* Ti3Co2NiSi3 (space group Amm2), +1.5% biaxial strain in the (001) plane: GGA-PBE cell parameter a 3.759 Å, lattice constant b 10.60 Å, cell parameter along the c axis 6.007 Å, mass per unit volume 5.612 g/cc, average distance from each atom to its closest neighbor 2.416 Å, min. Ti–1NN distance 2.576 Å
* monoclinic TaNbSb$_{2}$O$_{10}$ (space group Pm), +1.2% equibiaxial strain in (001): GGA-PBEsol cell parameter a 6.832 Å, lattice constant b 3.869 Å, cell parameter along the c axis 7.724 Å, mass per unit volume 5.776 g/cc, average distance from each atom to its closest neighbor 1.940 Å, min. Nb–1NN distance 1.861 Å
* trigonal MgGeN$_{2}$ (space group P3m1): GGA-PBE cell parameter a 3.245 Å, cell parameter along the c axis 5.418 Å, mass per unit volume 4.201 g/cc, average distance from each atom to its closest neighbor 1.898 Å; vs experiment: MgGeN2 (Pna21): density 4.41 g/cm³ (X-ray density, X-ray powder diffraction)
* hexagonal Ge$_{3}$Si$_{3}$N$_{8}$ (space group P-6), +2.4% equibiaxial strain in (0001): GGA-PBEsol cell parameter a 8.023 Å, cell parameter along the c axis 2.967 Å, mass per unit volume 4.158 g/cc, average distance from each atom to its closest neighbor 1.787 Å, min. Si–1NN distance 1.763 Å, maximum distance from Si to its first-shell neighbors 1.770 Å
* monoclinic Sc$_{2}$In$_{3}$GaN$_{6}$ (space group Cm), +2.4% equibiaxial strain in (001): GGA-PBEsol cell parameter a 10.36 Å, lattice constant b 4.676 Å, cell parameter along the c axis 6.321 Å, mass per unit volume 6.780 g/cc, average distance from each atom to its closest neighbor 2.183 Å, min. N–1NN distance 2.129 Å
* monoclinic Pt$_{3}$S$_{2}$Se$_{4}$ (space group C2/m): rev-vdW-DF2 cell parameter a 12.01 Å, lattice constant b 3.708 Å, cell parameter along the c axis 8.181 Å, mass per unit volume 8.852 g/cc, average distance from each atom to its closest neighbor 2.463 Å, cell angle beta (conventional cell) 96.14 °
* murashkoite (FeP), +4.5% equibiaxial strain in (001): GGA-PBEsol cell parameter a 5.328 Å, lattice constant b 3.140 Å, cell parameter along the c axis 5.546 Å, mass per unit volume 6.214 g/cc, average distance from each atom to its closest neighbor 2.230 Å, min. P–1NN distance 2.230 Å; vs experiment: FeP (oP8, Pnma): a = 5.79 Å (on the paper's own axes); unstrained FeP (MnP type, Pnma): density 6.07 g/cm³ (298 K)
* monoclinic W$_{2}$MoGe$_{3}$Si$_{3}$ (space group Cm), +0.75% equibiaxial strain in (001): GGA-PBE cell parameter a 12.42 Å, lattice constant b 4.682 Å, cell parameter along the c axis 4.641 Å, mass per unit volume 9.602 g/cc, average distance from each atom to its closest neighbor 2.631 Å, min. Si–1NN distance 2.587 Å
* tetragonal perovskite PbTiO$_{3}$, +0.5% equibiaxial strain in (001): GGA-PBE cell parameter a 3.861 Å, cell parameter along the c axis 4.710 Å, mass per unit volume 7.168 g/cc, average distance from each atom to its closest neighbor 1.995 Å, min. Pb–1NN distance 2.491 Å, maximum distance from Pb to its first-shell neighbors 2.491 Å; vs experiment: unstrained PbTiO3 (P4mm): density 7.9 g/cm³ (single crystal); unstrained PbTiO3 (macedonite, tetragonal, P4mm): a = 3.889 Å
* TiWO5 (space group Pmn21): r²SCAN cell parameter a 3.792 Å, lattice constant b 3.873 Å, cell parameter along the c axis 12.58 Å, mass per unit volume 5.604 g/cc, average distance from each atom to its closest neighbor 1.810 Å, min. W–1NN distance 1.764 Å
* α-SnO, +1.5% equibiaxial strain in (001): PBE+D3(BJ) cell parameter a 3.896 Å, cell parameter along the c axis 4.697 Å, mass per unit volume 6.275 g/cc, average distance from each atom to its closest neighbor 2.258 Å, min. O–1NN distance 2.258 Å, maximum distance from O to its first-shell neighbors 2.258 Å; vs experiment: unstrained SnO (P4/nmm): a = 3.8, c = 4.84 Å; unstrained SnO (tetragonal, PbO (red) type, P4/nmm): density 6.25 g/cm³
* alpha-quartz GeO$_{2}$, +1% equibiaxial strain in (0001): GGA-PBEsol cell parameter a 5.037 Å, cell parameter along the c axis 5.665 Å, mass per unit volume 4.187 g/cc, average distance from each atom to its closest neighbor 1.752 Å, min. O–1NN distance 1.752 Å, maximum distance from O to its first-shell neighbors 1.758 Å; vs experiment: unstrained GeO2 (hexagonal, α-quartz type, P3121): density 4.228 g/cm³; unstrained GeO2 (quartz, P3121): a = 4.98 Å
* SnWO5 (space group Pmn21), at 9 GPa: r²SCAN cell parameter a 3.758 Å, lattice constant b 3.822 Å, cell parameter along the c axis 13.10 Å, mass per unit volume 6.755 g/cc, average distance from each atom to its closest neighbor 1.865 Å, min. Sn–1NN distance 1.908 Å
* Sn2GeSi5 (space group R3m): GGA-PBEsol cell parameter a 4.060 Å, cell parameter along the c axis 79.69 Å, mass per unit volume 3.945 g/cc, average distance from each atom to its closest neighbor 2.423 Å, min. Sn–1NN distance 2.532 Å, maximum distance from Sn to its first-shell neighbors 2.644 Å
* rhombohedral perovskite BiAlO$_{3}$, -1.2% [0001] uniaxial strain: GGA-PBEsol cell parameter a 5.382 Å, cell parameter along the c axis 13.14 Å, mass per unit volume 8.583 g/cc, average distance from each atom to its closest neighbor 1.977 Å, min. O–1NN distance 1.887 Å, mean ε$_{trans}$ 0.151 %; vs experiment: unstrained BiAlO3 (perovskite, R3c): density 8.201 g/cm³ (from unit-cell volume); unstrained BiAlO3 (trigonal, R3c): a = 5.375, c = 13.393 Å
* rhombohedral In$_{3}$AlO$_{6}$ (space group R3): GGA-PBEsol cell parameter a 5.337 Å, cell parameter along the c axis 14.07 Å, mass per unit volume 6.710 g/cc, average distance from each atom to its closest neighbor 1.996 Å, min. In–1NN distance 2.108 Å, maximum distance from In to its first-shell neighbors 2.275 Å
* monoclinic PbNiCl$_{4}$ (space group C2/m), -1.5% equibiaxial strain in (100): rev-vdW-DF2 cell parameter a 11.51 Å, lattice constant b 3.680 Å, cell parameter along the c axis 6.934 Å, mass per unit volume 4.753 g/cc, average distance from each atom to its closest neighbor 2.494 Å, min. Ni–1NN distance 2.406 Å
* monoclinic ZrSSe (space group C2/m): PBE+D3(BJ) cell parameter a 13.35 Å, lattice constant b 3.689 Å, cell parameter along the c axis 6.376 Å, mass per unit volume 4.834 g/cc, average distance from each atom to its closest neighbor 2.588 Å, cell angle beta (conventional cell) 117.7 °
* orthorhombic PtNi$_{3}$ (space group Cmmm): GGA-PBE cell parameter a 5.162 Å, lattice constant b 7.208 Å, cell parameter along the c axis 2.641 Å, mass per unit volume 12.55 g/cc, average distance from each atom to its closest neighbor 2.580 Å, min. Pt–1NN distance 2.580 Å
* MoReS4 (space group P-6m2), at 2 GPa: PBE+D3(BJ) cell parameter a 3.114 Å, cell parameter along the c axis 11.72 Å, mass per unit volume 6.926 g/cc, average distance from each atom to its closest neighbor 2.392 Å, min. Mo–1NN distance 2.392 Å, maximum distance from Mo to its first-shell neighbors 2.392 Å
* monoclinic Hf$_{3}$TiNb$_{2}$N$_{6}$ (space group C2/m), +1.5% [001] uniaxial strain: r²SCAN cell parameter a 13.72 Å, lattice constant b 3.128 Å, cell parameter along the c axis 6.381 Å, mass per unit volume 10.68 g/cc, average distance from each atom to its closest neighbor 2.187 Å, min. Hf–1NN distance 2.159 Å
* cubic K$_{2}$TeBr$_{6}$ (space group Fm-3m), P = 2 GPa: r²SCAN cell parameter a 10.40 Å, mass per unit volume 4.040 g/cc, average distance from each atom to its closest neighbor 2.900 Å, average of the 6 shortest interatomic distances from the Te site 2.678 Å; vs experiment: K2TeBr6 (Fm-3m) at ambient pressure: a = 10.746 Å (diffraction)
* monoclinic PtCoNi$_{2}$Si$_{4}$ (space group Pm), -0.8% [010] uniaxial strain: GGA-PBEsol cell parameter a 5.219 Å, lattice constant b 3.331 Å, cell parameter along the c axis 5.738 Å, mass per unit volume 8.051 g/cc, average distance from each atom to its closest neighbor 2.287 Å, min. Si–1NN distance 2.226 Å
* trigonal HgZn$_{3}$S$_{2}$Te$_{2}$ (space group P3m1): GGA-PBEsol cell parameter a 4.094 Å, cell parameter along the c axis 13.74 Å, mass per unit volume 5.961 g/cc, average distance from each atom to its closest neighbor 2.459 Å